C₆H₆O₄ (No. 4), at 2 GPa
functional: MVS
calculated band gap Eg: 3.7 eV

V₂Cr₃Ru (No. 166)
functional: MS0
calculated band gap Eg: 0.0 eV

ordered AgAsSe₀.₅S₂.₅ (No. 8), at 3 GPa
functional: OFR2
DOS within ~0.2 eV of EF: 0.418 states/eV per atom

Ti₄TaCu₅ (No. 123)
functional: r2SCAN
remark: doubtful: two programs disagree under PBEsol
extinction coefficient κ (λ = 589 nm): 2.763

Ni₂AgCu₅ (No. 12), uniaxially strained by +3% along [001], zero transverse strain
functional: HSE06
DOS within ~0.2 eV of EF: 0.253 states/eV per atom
DOS spin polarization near EF: -15.83 %
maximum local spin moment: 0.882 Bohr magnetons

FePtAl (No. 194)
functional: MACE-MPA-0 (machine-learned potential)
bulk modulus B: 177 GPa

TaMnNi2 (I4/mmm)
functional: r2SCAN
DOS within ~0.2 eV of EF: 0.634 states/eV per atom
avg. Fermi velocity vF: 4.123 10⁵ m/s
DOS spin polarization near EF: -55.09 %
maximum local spin moment: 3.074 Bohr magnetons

Sc2Si4O11 (P-1)
functional: HSE06+D3
calculated lowest direct band-gap energy E_dir: 6.080 eV

In₂Ga₂NSb₃ (No. 166)
functional: r2SCAN
remark: doubtful
DOS within ~0.2 eV of EF: 0.386 states/eV per atom

Fe₃Zn (No. 225)
functional: r2SCAN
volume: 12 Å³/atom

KTlO (No. 12), uniaxially strained by -2.4% along [010]
functional: mBJ
conduction-band effective mass: 0.49 m₀

MgCl₂ (magnesium dichloride), 2D slab, isotropic in-plane strain of +1%
functional: HSE12s
conduction-band effective mass: 0.40 m₀

MnCoGe (No. 107)
functional: HSE06
remark: doubtful: it relaxed to a cell whose proportions differ from the given one's by over 8%
DOS within ~0.2 eV of EF: 0.161 states/eV per atom
DOS spin polarization near EF: 43.30 %
maximum local spin moment: 4.142 Bohr magnetons
experimental value: MnCoGe (hexagonal Ni2In-type, P63/mmc): ordered moment 2.4 μB (for Mn, NMR)

ScInPbCl₆ (No. 149)
functional: r2SCAN
Debye characteristic temperature from elastic data: 123.5 K

CoPt₆Al (No. 123)
functional: PET-OMat-S (machine-learned potential)
formation energy from the elements: -0.4 eV atom⁻¹

IrAg₇ (No. 225)
functional: PBEsol
volume: 16 Å³/atom